Calculated properties

Compound	Symmetry	System	Method	Remark	Result	experimental value
HfSn₃S₃Se₅	No. 156	point defect V_Se (q = 0) (site 3 of 5), supercell of 36 atoms	HSE06+D3(BJ)	-	theoretical largest energy gap near the Fermi level 0.750 eV; theoretical E_gap (HOMO-LUMO) 0.750 eV	-
Rb₂NaMgF₆	No. 139	point defect Ba_Rb, 1-in-6 replacement	DFT-PBEsol	-	density of states N(E) averaged over approximately EF ± 0.4 eV 1.324 states/eV per atom	-
Sr₂Ir₂GaGe	No. 99	point defect Zn_Ge, 1-in-4 replacement	OFR2	-	density of states N(E) averaged over approximately EF ± 0.4 eV 0.424 states/eV per atom	-
TiMnO₄(001) surface	No. 13	film thickness 4.9 Å	DFT (LDA)	not the ground state	largest on-site spin moment 2.806 μ_B	-
Ni₂CuAl₂	No. 160	point defect Ni_Cu (q = 0), supercell of 35 atoms	r2SCAN+rVV10	-	density of states N(E) averaged over approximately EF ± 0.4 eV 0.547 states/eV per atom	-
HfTaW₂C₄	No. 2	-	BEEF-vdW	-	density of states N(E) averaged over approximately EF ± 0.4 eV 0.248 states/eV per atom	-
NaF3	R-3m	(11-20) surface, 5.6 Å film	DFT-PBEsol	-	theoretical min. direct gap 1.817 eV	-
MgCdZn4S6	R3	Ga substituting for Cd, 1 in 4	DFT-r2SCAN	doubtful: the k-mesh, or the interpolation on it, may be too coarse	average bond length at the dopant site (4 nearest neighbors) 2.446 Å	-
PtAu₅	No. 65	-	OFR2	-	density of states N(E) averaged over approximately EF ± 0.2 eV 0.313 states/eV per atom	-
IrRh₂Al₃	No. 123	point defect Ir_Al (q = 0) (next to 8 Rh), 24-atom supercell, referenced to the pure elements	MACE-MPA-0 (machine-learned potential)	-	energy of formation 3.54 eV	-
HfTa₃C₂As₂(112̄0) surface	No. 156	film thickness 8.3 Å	DFT-r2SCAN	-	surface formation energy 2.44 J m-2	-
HgAsP	-	(11-20) film, about 9 Å thick (on the ordered crystal's own axes), with Bi for the outermost P	DFT-HSE06	-	theoretical band gap 0.17 eV	-
MgV₂O₄	No. 74	-	DFT-PBEsol	-	density of states N(E) averaged over approximately EF ± 0.4 eV 0.462 states/eV per atom; spin polarization near the Fermi level 80.45 %; largest on-site spin moment 1.739 μ_B	MgV2O4 (tetragonally distorted spinel, I-4m2): ordered moment = 0.47 μB (for V, neutron diffraction)
Ta₂Pd(010) surface	No. 69	film thickness 12.8 Å	DFT-r2SCAN	-	average nearest-neighbor distance 2.770 Å; vertical distance between the film's topmost and bottommost nuclei 10.72 Å; minimum interatomic distance 2.750 Å	-
ZrTaC₂	No. 156	point defect Sc_Ta (site 2 of 3), 1-in-9 replacement	DFT-r2SCAN	-	energy of substitution -0.61 eV	-
AsP	P3m1	sheet, 1 layer	DFT-r2SCAN	-	theoretical band gap 2.19 eV	bulk P0.5As0.5 (alloy, Cmce): band gap = 0.26 eV (absorption edge from polarised infrared reflection)